First-principles data

| Crystal | Space group | System | Method | Remark | Computed band-gap energy [eV] | experiment |
|---|---|---|---|---|---|---|
| Sr2HfRuO6 | C2/m | at 10 GPa | PBEsol+SOC | - | 0.0 | - |
| tetragonal TiPd2 | I4/mmm | under uniaxial strain of -3% in the [100] direction | DFT (r2SCAN) | - | 0.0 | - |
| tetragonal Hg3S2Se | P-4m2 | P-4m2 configuration, 22% heteroatomic pairs | revPBE0 | - | 0.8 | - |
| tetragonal SrAuZnAs2 | I-4m2 | - | DFT (PBEsol) | - | 0.0 | - |
| orthorhombic Ga2Sb2Se3Te3 | Imm2 | - | hybrid DFT (HSE06) | - | 0.0 | - |
| hexagonal Al2LiAgO4 | P-6m2 | - | hybrid DFT (HSE06) | - | 3.4 | - |
| trigonal Ti5Mo4 | P-3m1 | (10-10)-plane biaxial strain: +2.4% | hybrid DFT (HSE06) | - | 0.0 | - |
| PbZn2SSe2 | P3m1 | - | hybrid DFT (HSE06) | doubtful: so small a gap may close between the k-points | 0.1 | - |
| rhombohedral ordered In0.6Al0.4P | R3m | (11-20)-plane biaxial strain: -1% | DFT (PBEsol) | - | 1.0 | In0.6Al0.4P (alloy, P63mc): band gap = 2.23 eV (nanostructure, 300 K, photoluminescence) |
| rhombohedral AuAg | R-3m | - | hybrid DFT (HSE06) | - | 0.0 | - |
| tetragonal Rb2BaPtO4 | I-4m2 | - | r2SCAN+rVV10 | doubtful: a missing or small moment may come from starting with too little spin, or none | 0.0 | - |
| monoclinic K2H2Te | C2/c | - | evGW0@r2SCAN | - | 5.5 | - |